First-principles data

GaPtSr (P6₃/mmc) by r2SCAN => Sr 4d PDOS at EF (states/eV/Sr atom) 0.42, Pt 5d PDOS at EF (states/eV/Pt atom) 0.25, Ga 4s PDOS at EF (states/eV/Ga atom) 0.063, Ga 4p PDOS at EF (states/eV/Ga atom) 0.78
NbSe₆Zr₂ (C2/m) by r²SCAN+rVV10 => incompressibility 36 GPa
PrZn (Pm-3m) by r2SCAN => ωp 4.43 eV, Fermi-surface rms average of vF 4.26 ×10⁵ m/s, bulk resistivity × electron mean free path 12.8 ×10⁻¹⁶ Ω m²
CoHfNiSc (F-43m) by r2SCAN => elastic shear modulus 68.1 GPa, Young's modulus E 173 GPa, ν 0.27, ρ_calc 8.97 g/cm³, K 127 GPa, universal anisotropic index 0.01
ordered Sc₃In₀.₅Al₀.₅ (P4/mmm) by r2SCAN => density of states at the Fermi energy 0.67 per eV per atom
Ge₄InPtY₄ (C2/m) by r2SCAN => Y 4d PDOS at EF (states/eV/Y atom) 0.60, Pt 5d PDOS at EF (states/eV/Pt atom) 0.20, In 5s PDOS at EF (states/eV/In atom) 0.080, In 5p PDOS at EF (states/eV/In atom) 0.19, Ge 4s PDOS at EF (states/eV/Ge atom) 0.027, Ge 4p PDOS at EF (states/eV/Ge atom) 0.18
C2H5ClCuO4 (P21/c) by r²SCAN+rVV10 => Vzz(Cu) -12.9 ×10²¹ V/m², Cu quadrupolar asymmetry parameter ηQ 0.23, magnitude of CQ(Cu) 68.7 MHz, highest NQR transition frequency for Cu 34.6 MHz, Vzz(Cl) 11.2 ×10²¹ V/m², Cl quadrupolar asymmetry parameter ηQ 0.63
strontium metagermanate (P2₁/c) by HSE06 => computed smallest valence-to-conduction band separation at the same k-point 5.19 eV, computed band gap with SOC 5.19 eV [expt.: SrGeO3 (cubic perovskite, Pm-3m): smallest direct gap = 3.5 eV, band gap = 2.7 eV]
CrVO4-type titanium(III) orthophosphate by r²SCAN+U => nearest-neighbour P–O distance 1.52 angstrom, nearest-neighbour Ti–O distance 1.95 angstrom
NbVCrRu (P4mm), 99Ru Mössbauer spectrum by r2SCAN => isomer shift (IS) at the Ru site relative to Ru metal 0.08 mm/s, Ru quadrupole interaction eQV_zz -0.09 mm/s, Vzz(Ru) -1.20 ×10²¹ V/m², Ru quadrupolar asymmetry parameter ηQ 0.00
CDO-type zeolite silicon(IV) oxide (Cmcm) by r2SCAN => conduction-band effective mass along c 0.58 m_0, me*[100] 0.61 m_0, electron effective mass along [010] 0.72 m_0 [expt.: SiO2 (amorphous): electron mass = 0.5 m_e (film, tunnelling effective mass, thermally grown thin oxide, Fowler-Nordheim tunnelling)]
AlPt₃ (Pm-3m) by r2SCAN => reflectivity at 450 nm 68 %, reflectivity at 550 nm 62 %, reflectivity at 633 nm 60 %, reflectivity at 650 nm 59 %
Br₅CaKZn (C2/c) by r²SCAN+rVV10 => atomic volume 33 Å3/atom
CuGa₃La₂ (Pmm2) by r2SCAN => density of states at the Fermi energy 0.81 per eV per atom
BaCl₆KV (P-31c) by r²SCAN+U+rVV10 => Vzz(Cl) 8.74 ×10²¹ V/m², Cl quadrupolar asymmetry parameter ηQ 0.42, magnitude of CQ(Cl) 17.3 MHz, highest NQR transition frequency for Cl 8.87 MHz
PaPt₂Zn (R-3m) by r2SCAN => L* value 78, CIELAB a* (+ red, − green) 0.00, CIELAB yellow-blue coordinate b* 1, CIELAB chroma 1
Br₆FrK₅ (C2/m) by r²SCAN+rVV10 => electron effective mass m* 0.38 m_0
Dy2OsB6 (Pbam) by r2SCAN => L* value 73, CIELAB a* (+ red, − green) -1, CIELAB yellow-blue coordinate b* 0.00, CIELAB chroma 1
Li3TiF8 (Cmcm) by r2SCAN => net magnetization 0.1 μ_B/atom
CaCuZn₂ (Cmcm) by r2SCAN => Re(ε) at 633 nm -11, imaginary part of the dielectric function at 633 nm 11
Cr₂GeNiO₆ (R3) by r²SCAN+U => magnetization 0.48 T
O₇TaY₃ (Cmcm) by r2SCAN => hole eff. mass (a direction) 1.0 m_0, mh* (∥ c) 2.8 m_0, hole effective mass along the b axis 2.9 m_0
RbCuWS4 (P21/m) by r²SCAN+rVV10 => atomisation energy per atom including spin-orbit effects 4.43 eV per atom
GeMnO₅Sn (C2/c) by r²SCAN+U => average spin moment per Mn atom including induced moments 5 μB